First-principles data

spline MEAM (force field) run on molybdenum, (001) slab, film thickness 9.5 Å finished: E_surf = 2.9 J/m^2 [measured: Mo (bcc, Im-3m): mean surface energy 2.2 J/m²]
DFT (r2SCAN) run on α-CsPbI3 in Pm-3m finished: volume per atom = 51 A^3/atom [measured: CsPbI3 (Pnma): volume 47.46 Å³/atom (295 K, diffraction)]
MS2 run on rock-salt MgS in Fm-3m, (001) surface, 10.4 Å film finished: calculated minimum direct band gap = 3.940 eV
PET-OMat-S (machine-learned potential) run on ZrHf2CN2 in Imm2, V_C[0], 30-atom host supercell, chemical potentials taken from the elemental phases finished: E_form = 2.1 eV
DFT (PBEsol) run on ordered Hf0.25Ti0.75N in Pm-3m finished: D_calc = 7.909 g/cm3, avg. NN distance rNN = 2.149 Å, lattice parameter along the a axis = 4.298 Å, mean nearest-neighbour (NN) distance of hafnium for a coordination number of 6 = 2.149 Å, mean nearest-neighbour (NN) distance of titanium for a coordination number of 6 = 2.149 Å
DFT (PBEsol) run on ZnCdMgO3 in Cm, Mg_Zn[0], +1% biaxial strain in the (11-20) plane, 24-atom supercell finished: avg. 1NN radial relaxation around the defect (+ outward, − inward) = -0.016 Å, maximum host-atom displacement Δr_max = 0.030 Å
PET-OMAD-S (machine-learned potential) run on orthorhombic tin monoselenide in Pnma, 2D sheet, 1 ML (remark: doubtful: it includes the strain energy of another functional's geometry) finished: enthalpy of formation = -0.3 eV/atom
PET-OMat-S+D3(BJ) (machine-learned potential) run on BiSbTe3 in R3m, 2D sheet, 1 ML finished: enthalpy of formation = -0.1 eV/atom
RPBE run on NiCoGe2 in Pmn21, (010) slab, film thickness 16.0 Å finished: vacuum work function = 4.5 eV
hybrid DFT (HSE06) run on 4H-germanium carbide in P63mc, at a (0001) biaxial strain of -2% finished: calculated widest band gap in the vicinity of the Fermi level = 2.859 eV, calculated HOMO-LUMO energy gap ΔEHL = 2.859 eV
DFT (PBEsol) run on pyrite-type silicon diarsenide, Se_As, substituted fraction x = 1/16 finished: lattice parameter along the a axis = 6.042 Å, mean dopant-site bond length (CN = 4) = 2.575 Å, per-atom volume change ΔV/V0 = 0.531 %
DFT (r2SCAN) run on SnHfO4 in I41/a finished: ω_max(Γ) of the simulation cell = 737.3 cm⁻¹
DFT (PBE) run on GeSn3Si2N8 in Pm (remark: doubtful) finished: harmonic mean of the directional hole effective masses = 1.788 m0
DFT (PBEsol) run on Al2Ga3InN6 in P3m1 finished: lattice parameter along the a axis = 3.210 Å, cell length c = 15.74 Å
r2SCAN+D4 run on AlInCdS4, 2D sheet (remark: doubtful) finished: ionization potential (IP) = 5.5 eV
WC run on gamma-triphosphorus pentanitride in Imm2, (100) slab, film thickness 3.9 Å finished: electron affinity χ = 4.8 eV
DFT (PBE) run on W2Ta in P-3m1, (10-10) slab, film thickness 3.9 Å finished: vacuum work function = 4.4 eV
PBE+D3 run on AlGaIn2Sb4 in P1 finished: calculated HOMO-LUMO energy gap ΔEHL = 0.000 eV
PBE+D3(BJ) run on SnNbS2Se2 in P2/m, P_S, substituted fraction x = 1/8 finished: average DOS within approximately ±0.4 eV of the Fermi level = 0.352 states/eV per atom
WC run on boron nitride in F-43m, (110) slab, film thickness 12.7 Å (remark: doubtful: it includes the strain energy of another functional's geometry) finished: E_surf = 3.4 J/m^2
PBEsol+D3(BJ) run on AgBiPI in R3m, (11-20) surface, 8.1 Å film finished: electron affinity χ = 4.2 eV
rev-vdW-DF2 run on Ge2SSe in Pmn21, neutral Ge-on-Se antisite, 32-atom cell, from the pure elements finished: E_form = 2.0 eV
DFT (PBEsol) run on hcp titanium, (11-20) slab, film thickness 5.8 Å finished: avg. NN distance rNN = 2.703 Å, slab thickness between the outermost nuclei = 4.113 Å, shortest nearest-neighbor distance = 2.703 Å
PET-OMat-S (machine-learned potential) run on Zn3S2Se in P3m1, Cl_Se (site 1 of 2), substituted fraction x = 1/8 finished: substitutional energy = 0.0 eV
HSEsol run on Zn2PI, sheet (remark: doubtful) finished: ionization potential (IP) = 5.0 eV
DFT-LDA run on Mo2SSe2Te in P21/m, 2D sheet, 1 ML (remark: doubtful) finished: ionization potential (IP) = 5.4 eV
DFT (PBE) run on cesium silver indium chloride double perovskite in Fm-3m finished: calculated band gap = 0.9 eV
PW91 run on cesium hexafluorozirconate in P-3m1 finished: volume per atom = 20 A^3/atom [measured: volume 19.81 Å³/atom (diffraction)]
DFT (PBEsol) run on MnCrNb2P2 in Pmn21, (100) slab, film thickness 5.3 Å finished: magnetic moment = 0.6 μB per atom
MACE-MPA-0 (machine-learned potential) run on Zr6CN5 in C2/m, (100) slab, film thickness 4.8 Å finished: E_surf = 2.5 J/m^2
r2SCAN+D3(BJ) run on AgP2VSe6 in C2, 2D sheet, 1 ML finished: avg. NN distance rNN = 2.296 Å, vertical distance between the top and bottom atoms = 3.474 Å, lattice parameter along the a axis = 6.313 Å, b-axis length = 11.05 Å
DFT (PBEsol) run on AgCa2Ge in Amm2, (010) slab, film thickness 7.7 Å finished: average DOS within approximately ±0.2 eV of the Fermi level = 0.605 states/eV per atom